Within DFT-PBEsol, LiAlTe2 in I-42d is found to have a density ρ of 4.064 g cm⁻³, a ⟨d_NN⟩ of 2.653 angstrom, a unit-cell parameter a of 6.341 angstrom, a cell parameter along the c axis of 11.75 angstrom and an Al–neighbour distance averaged over the 4 closest atoms of 2.624 angstrom. As measured, it has a = 6.351, c = 11.691 Å. Within DFT-PBEsol, InAu3Pd3Sb in Pm is found to have a density ρ of 14.00 g cm⁻³, a ⟨d_NN⟩ of 2.797 angstrom, a unit-cell parameter a of 5.685 angstrom, a unit cell dimension b of 4.751 angstrom, a cell parameter along the c axis of 5.700 angstrom and an interaxial angle β in the conventional cell of 117.9 °. Al3PdSr3Ge2 in P-62m was studied in DFT-r2SCAN, where its density ρ equals 4.764 g cm⁻³, its ⟨d_NN⟩ equals 2.908 angstrom, its unit-cell parameter a equals 7.222 angstrom, its cell parameter along the c axis equals 4.595 angstrom and its Sr–neighbour distance averaged over the 15 closest atoms equals 3.433 angstrom. Within DFT-r2SCAN, SnYSbO6 in P-31m is found to have a density ρ of 5.917 g cm⁻³, a ⟨d_NN⟩ of 2.049 angstrom, a unit-cell parameter a of 5.299 angstrom, a cell parameter along the c axis of 9.819 angstrom and an Y–neighbour distance averaged over the 3 closest atoms of 2.182 angstrom.